Calculated properties

O$_4$RuW (space group #4) was studied in DFT (r2SCAN), where its bulk modulus equals 253 GPa. Within hybrid DFT (HSE06), BeO$_6$V$_2$ (space group #153) is found to have a formation energy of -2.48 eV per atom. Within hybrid DFT (HSE06), Ca$_3$OSi (space group #62) is found to have a theoretical least direct gap of 0.61 eV. Experiment gives Ca3OSi (Pnma) a band gap of 0.87 eV (powder, diffuse reflectance). Within DFT (r2SCAN), the (10-11) BCo surface (space group #166) (NM calculation) is found to have a work function of 5.07 eV.